Computed values

ErBO3 in R-3c; HSE06 (remark: 4f levels left out); calculated E_g^dir: 7.47 eV
Zn2PCl in Pna2_1; r2SCAN+rVV10; calculated E_g^dir: 2.53 eV
Ba2SrCl6 in P-62m; HSE06; calculated E_g^dir: 5.66 eV
TlCa2SbTe4 in Cmmm; LDA; calculated E_g^dir: 0.37 eV
Ag3IrNb2S6 in R-3m; HSE06; calculated E_g^dir: 1.37 eV
Ag2TaNbO6 in P2_1/c; HSE06; calculated E_g^dir: 3.24 eV; bandgap calculated with spin–orbit coupling (SOC): 3.16 eV
Ba3Mn2Cd4Sb6 in P-3m1; HSE06; calculated E_g^dir: 0.71 eV
Ba2ScSbO6 in Fm-3m; HSE06; calculated E_g^dir: 5.40 eV; vs observed: band gap = 4.2 eV (powder, diffuse reflectance)
2H-WSeS in P6_3mc; HSE06; calculated E_g^dir: 2.09 eV; vs observed: WSeS (alloy, P63/mmc): optical gap = 1.77 eV (1 layer, micro-photoluminescence peak)
Ag3V5O14 in P31m; HSE06; calculated E_g^dir: 3.35 eV
bixbyite-type Cr2O3; HSE06; calculated E_g^dir: 3.73 eV; ρ: 5.10 g/cm3; vs observed: Cr2O3 (corundum, R-3c): smallest direct gap = 3.2 eV (film, 300 K, UV-Vis-IR absorption); Cr2O3 (hexagonal, R-3c): density = 5.2 g/cm³
HgTeO3 in P2_1; r2SCAN+rVV10; calculated E_g^dir: 2.34 eV
Sr2WO5 in Pna21; HSE06; calculated E_g^dir: 4.49 eV; bandgap calculated with spin–orbit coupling (SOC): 4.45 eV; vs observed: band gap = 4.0 eV (powder, UV-vis diffuse reflectance)
BiAlO3 in R3m; HSE06; calculated E_g^dir: 4.16 eV
PbV2O6 in C2/m; r2SCAN+rVV10; calculated E_g^dir: 1.86 eV; vs observed: PbV2O6 (Pnma): band gap = 2.6 eV
CsK4SbTe in P4/mmm; HSE06; calculated E_g^dir: 1.25 eV
ordered Mg0.5Cd0.5As2 in F222; HSE06; calculated E_g^dir: 1.53 eV; ρ: 4.88 g/cm3; E_compound − E_competing phases: 24 meV atom⁻¹
Na3TaO4 in I-43m; r²SCAN; calculated E_g^dir: 5.30 eV
MoPoO4(SeO3) in P3m1; HSE06; calculated E_g^dir: 4.04 eV
Be2ThF8 in I-4m2; HSE06; calculated E_g^dir: 9.67 eV
Na2Sr2O3 in R-3m; HSE06; calculated E_g^dir: 4.60 eV
BaSbO3 in R-3; HSE06; calculated E_g^dir: 2.73 eV; vs observed: BaSbO3 (breathing-distorted cubic perovskite, Fm-3m): smallest direct gap = 2.54 eV (powder, 300 K, diffuse reflectance spectroscopy)
Cs2AuNbS4 in P21/m; HSE06; calculated E_g^dir: 2.72 eV
MgSiF6 in Imma; r2SCAN+rVV10; calculated E_g^dir: 7.78 eV